Calculated properties

Calculations on SrTaNO2 [Pmc21] (+1% uniaxial strain along [010]) with TASK yield a median energy of the optical transitions of 7.582 eV. Calculations on N1 Ni6 [P-31m] with HSE06 yield a calculated band gap of 0.0 eV. Calculations on Ti2Fe7 [Fmmm] with LDA yield a density of states within about 0.2 eV of the Fermi level of 1.212 states/eV per atom, a spin polarisation near the Fermi level of -1.67 % and a largest spin moment on one atom of 1.720 μB. Calculations on Pd2Se3 [R-3m] with RPA@r²SCAN yield an energy of formation of -0.2 eV/atom. Calculations on Ge4 Ni4 Zr3 [Immm] (under +4.5% shear between [100] and [010]) with PBEsol yield a density of states within about 0.4 eV of the Fermi level of 0.442 states/eV per atom, an energy relative to the unstrained cell of 11.03 meV/atom and a shear stress of 5.326 GPa. Calculations on Be1 Cu3 O4 [P-43m] with SevenNet-0 (machine-learned potential) yield a volume of 10 Å³/atom. With PBEsol, we obtain for Bi2 Mg1 O4 [C2/m] a volume of 14 Å³/atom. With r²SCANh, we obtain for LuScTa2O8 [P2] a calculated smallest direct gap of 5.528 eV. With MS-B86bl, we obtain for Ta2Pd4Au3 [C2/m] a density of states within about 0.2 eV of the Fermi level of 0.303 states/eV per atom. With r2SCAN, we obtain for La6LuSe8 [Fm-3m] a volume of 30 Å³/atom. With WC, we obtain for LaCaPO [R-3m] (remark: doubtful: it includes the strain energy of another functional's geometry) an energy of formation of -2.2 eV/atom. With rSCAN, we obtain for Lu2 O7 Pt2 [Fd-3m] (remark: doubtful: it includes the strain energy of another functional's geometry) an energy of formation of -2.3 eV/atom. With HSE06, we obtain for double perovskite MgLa2GeO6 a lattice constant a of 5.515 Å, a lattice constant c of 13.29 Å, a density of 6.699 g/cm³ and a mean distance to the nearest neighbour of 2.013 Å. As measured, SmOBr (P4/nmm) has a density of 6.616 g/cm³. With PBEsol, we obtain for samarium oxide bromide [R-3m] a density of 6.201 g/cm³, a mean distance to the nearest neighbour of 2.513 Å, a lattice constant a of 3.897 Å, a lattice constant c of 30.08 Å and a mean distance from the Br site to its 10 nearest neighbours of 3.456 Å. With r²SCAN+D3(BJ), we obtain for Hf2 S1 Te3 [C2/m] (under biaxial strain of +1% in the (100) plane) a density of states within about 0.4 eV of the Fermi level of 0.162 states/eV per atom, an energy relative to the unstrained cell of 1.557 meV/atom and a mean in-plane stress, positive in tension of 0.943 GPa. Calculations on Ag4 Mg1 Pd4 [I4/mmm] with PET-OMat-S (machine-learned potential) yield a bulk modulus of 113 GPa. Calculations on hexagonal molybdenum(IV) telluride (+1.5% (11-20) biaxial strain, out-of-plane dimension fixed) with r²SCAN+rVV10 (remark: doubtful) yield a mean electron mass of 0.55 m_e. Calculations on Ba1 Ge2 Ir1 Pb1 [I4mm] with LDA yield a calculated band gap of 0.0 eV. With PBEsol, we obtain for Au6 Bi3 Sb1 Sn2 [Amm2] (uniaxial [001] strain of +0.8%) a volume of 24 Å³/atom. With HISS, we obtain for Ti4CuNi [P4/mmm] (at 2 GPa) a calculated band gap of 0.0 eV. Calculations on L21 TiFe2Ga with SevenNet-0 (machine-learned potential) (remark: doubtful: the cell is unstable against strain in DFT) yield a bulk modulus of 171 GPa. In the lab, unstrained Br5 Cs1 Sn2 (I4/mcm) shows a volume of 34.36 Å³/atom (diffraction). With PBEsol, we obtain for Br5 Cs1 Sn2 [I4/mcm] (uniaxial [110] strain of +3%) a volume of 34 Å³/atom. Calculations on Ca2 Hg1 Pt2 [Immm] with PBEsol yield a density of states within about 0.2 eV of the Fermi level of 0.430 states/eV per atom, a shear modulus (Hill average) of 30.39 GPa, a Young's modulus (Hill average) of 81.52 GPa, a Poisson's ratio (Hill average) of 0.341, a longitudinal speed of sound in a polycrystal of 3.510 km/s and a transverse speed of sound in a polycrystal of 1.722 km/s. With r2SCAN, we obtain for Pd1 Pt1 Si1 [Amm2] (uniaxial [100] strain of +3%) a density of states within about 0.2 eV of the Fermi level of 0.214 states/eV per atom, an energy relative to the unstrained cell of 3.132 meV/atom and a uniaxial stress, positive in tension of 2.643 GPa. Calculations on Ag2 Mn1 Sb2 Se6 [C2/c] with EV93 yield a net moment of 0.3 μB/atom. Calculations on Al1 Ga1 In1 P3 [P3m1] with GFN1-xTB (tight binding) yield a volume of 23 Å³/atom. With PBEsol, we obtain for Nb2Mg [I4/mmm] a volume of 19 Å³/atom. With r²SCAN+rVV10, we obtain for Pb3 S1 Se1 Te1 [C2/m] (under biaxial strain of -2.4% in the (100) plane) a hole mass (harmonic mean over directions) of 0.124 m_e, an energy relative to the unstrained cell of 7.335 meV/atom and a mean in-plane stress, positive in tension of -1.681 GPa. With HSE06, we obtain for Hg1 Pb3 S5 Sn1 [R3m] a volume of 25 Å³/atom. Calculations on AuCl3 [P21/c] (at 2 GPa) with PBE0@PBE yield a calculated smallest direct gap of 3.205 eV. Calculations on Ta3AgAu [Fmm2] (Fmm2 order) with PBEsol yield a density of states within about 0.4 eV of the Fermi level of 0.584 states/eV per atom and an energy relative to the I4mm order of -1.542 meV/atom. With HLE16, we obtain for C2N2Te [Cmce] (at 1.5 GPa) a calculated smallest direct gap of 2.929 eV.